| formula | space group | system | functional | remark | result | experiment |
|---|---|---|---|---|---|---|
| hafnium dioxide (HfO2) | Pmn21 | - | GGA-PBEsol | - | mean atomic volume 11.0 Å³ per atom | HfO2 (P21/c): volume = 11.53 Å³/atom (diffraction) |
| Mg3Au2Cu | Cmmm | - | HSE | - | theoretical band gap 0.00 eV | - |
| Co6Zn3Sn2Pb | Immm | - | MACE-MPA-0 (machine-learned potential) | - | shear modulus (VRH average) 52.54 GPa; aggregate Young's modulus Y (VRH) 140.3 GPa; largest normal-mode wavenumber at the simulation cell's Brillouin-zone center 214.1 cm⁻¹; Co2ZnSn–Co2ZnPb mixing energy (Fm-3m endmembers as reference) -0.155 meV/atom; VRH Poisson's ratio 0.335; longitudinal wave velocity of the polycrystalline aggregate 4.593 km s⁻¹ | - |
| BaCa2O3 | Immm | - | HSE | - | ρ 4.505 g/cm³; ⟨d_NN⟩ 2.410 angstrom; cell length a 3.526 angstrom; lattice parameter b 5.131 angstrom; unit-cell parameter c 10.82 angstrom; mean bond length between the Ca site and its 6 nearest neighbours 2.487 angstrom | - |
| Ba2SrLaO4 | C2/m | - | HSE | - | mean atomic volume 18.8 Å³ per atom | - |
| Cu2HfAs2 | P-3m1 | - | GGA-PBEsol | - | formation energy from the elements -0.42 eV per atom | - |
| ordered Ba0.5Ca0.5HOAt | Cm | - | AM05 | - | hole eff. mass (directional harmonic avg.) 0.880 m₀; CaHOAt–BaHOAt mixing energy (C2/m endmembers as reference) 13.31 meV/atom | - |
| CdHfN2 | I-42d | - | MACE-MPA-0+D3(BJ) (machine-learned potential) | without LO-TO splitting | highest phonon wavenumber at q = 0 (without LO–TO splitting) 703 cm⁻¹ | - |
| Si | Ia-3 | -3% biaxial strain in the (001) plane | SCC-DFTB (tight binding) | - | strain-induced change in total energy 24.19 meV/atom; average of the two in-plane principal stresses (tension taken as positive) -7.252 GPa | - |
| barium orthogermanate (Ba2GeO4) | I4/mmm | - | rev-vdW-DF2 | - | mean atomic volume 15.2 Å³ per atom | - |
| pyrochlore cadmium pyrotantalate | - | - | r²SCAN | doubtful: two programs disagree under PBEsol | static ε_r 118.5 | - |
| Na3AlAs2 | Ibam | - | r²SCAN | - | mean atomic volume 24.1 Å³ per atom | - |
| cadmium selenide (CdSe) | Fm-3m | biaxially strained by +1% in the (001) plane | PET-MAD-S 1.6 (machine-learned potential) | - | strain-induced change in total energy 1.641 meV/atom; average of the two in-plane principal stresses (tension taken as positive) 1.124 GPa | - |
| ordered K1.5Rb0.5AgSb | Pm | - | GGA-PBEsol | - | mean atomic volume 34.0 Å³ per atom | - |
| B6As5N | P31m | - | PET-OMAD-S (machine-learned potential) | - | direction-averaged lattice contribution to the thermal conductivity at room temperature 134.1 W m⁻¹ K⁻¹; lattice thermal conductivity perpendicular to the c axis at room temperature 138.5 W m⁻¹ K⁻¹; lattice thermal conductivity κ_L along c at room temperature 125.3 W m⁻¹ K⁻¹; orientation-averaged phonon thermal conductivity at room temperature for isotopically pure material 136.1 W m⁻¹ K⁻¹ | - |
| TlVF6 | R-3m | - | rVV10 | - | hole eff. mass (directional harmonic avg.) 1.027 m₀; shear modulus (VRH average) 9.36 GPa; aggregate Young's modulus Y (VRH) 25.02 GPa; stiffness matrix element C11 50.35 GPa; stiffness matrix element C12 21.69 GPa | - |
| InSbS3 | C2/m | biaxially strained by -0.5% in the (100) plane | DD-RSH-CAM | - | theoretical smallest direct gap 2.055 eV | - |
| BaSrLaTaO6 | Cm | - | r²SCAN | - | theoretical band gap 4.24 eV | - |
| hexagonal molybdenum ditelluride | - | uniaxially strained by -1.5% along [0001] | PBEsol+DMFT | - | theoretical band gap 0.68 eV | unstrained MoTe2 (P63/mmc): band gap = 1.0 eV (single crystal, resistivity versus temperature) |
| Ca2MgO3 | P-3m1 | - | HSE | - | mean atomic volume 12.3 Å³ per atom | - |
| Fe5Al2 | R-3m | - | PBEsol+DMFT | - | largest paramagnetic-state d-shell local moment at long times 2.208 μ_B; maximum instantaneous local moment of a d shell 2.538 μ_B | - |
| ZnS | P63mc | +0.5% uniaxial strain along [1-100] | HSE | - | theoretical smallest direct gap 3.265 eV; strain-induced change in total energy 0.149 meV/atom; σ (uniaxial, tension positive) 0.488 GPa | unstrained ZnS (cubic, F-43m): band gap = 3.67 eV (298 K) |
| MgPdTe | F-43m | - | LDA | - | density of states within about 0.2 eV of the Fermi energy 0.088 states/eV per atom | - |
| MgGeS2 | P63mc | - | rVV10 | - | theoretical band gap 1.44 eV | - |
| ordered KYSe0.5S1.5 | Cm | - | HISS | doubtful: it includes the strain energy of another functional's geometry | KYS2–KYSe2 mixing energy (P-3m1 endmembers as reference) 5.028 meV/atom | - |
| ordered Ga0.2Al0.8As0.8Sb0.2 | Imm2 | - | optB88-vdW | doubtful: it includes the strain energy of another functional's geometry | formation energy from the elements -0.44 eV per atom | - |
| LaH2Br | R-3m | P = 4.5 GPa | rVV10 | - | softest optical mode frequency at q = 0 (negative if unstable) 51.82 cm⁻¹ | - |
| zinc(II) oxide (ZnO) | F-43m | biaxially strained by +1.6% in the (110) plane | MACE-MPA-0 (machine-learned potential) | - | mean atomic volume 12.6 Å³ per atom | unstrained ZnO (P63mc): volume = 11.90 Å³/atom (293 K, diffraction) |
| RhPt5 | C2/m | uniaxially strained by +2.4% along [100] | SevenNet-0 (machine-learned potential) | - | strain-induced change in total energy 2.334 meV/atom; σ (uniaxial, tension positive) 2.044 GPa | - |
| IrGe | P63/mmc | - | LAK | - | density of states within about 0.2 eV of the Fermi energy 0.346 states/eV per atom; average band velocity magnitude at E_F 8.743 10⁵ m/s | - |
| SrSnF6 | Fm-3m | - | GGA-PBEsol | without LO-TO splitting | highest phonon wavenumber at q = 0 (without LO–TO splitting) 601 cm⁻¹ | - |
| ordered ZrW0.5Mo0.5 | P4mm | - | GGA-PBEsol | without LO-TO splitting | highest phonon wavenumber at q = 0 (without LO–TO splitting) 233 cm⁻¹ | - |